Simulation summary

formula & symmetry & case & experimental value & method & result \\
\hline
Mg3As2 (magnesium arsenide) & Pn-3m & - & a = 6.1 Å (diffraction); Mg3As2 (phase not stated): density = 3.148 g/cm³ (298 K) & r²SCAN & lattice constant a 6.163 Å; density 3.161 g/cm³; mean distance to the nearest neighbour 2.669 Å; shortest distance from As to its first shell of neighbours 2.669 Å; longest distance from As to its first shell of neighbours 2.669 Å \\
Al8ScEu & C2/m & -0.75% uniaxial strain along [010] & - & LDA & lattice constant a 12.06 Å; lattice constant b 4.215 Å; lattice constant c 7.858 Å; density 3.627 g/cm³; mean distance to the nearest neighbour 2.646 Å; shortest distance from Eu to its first shell of neighbours 3.232 Å \\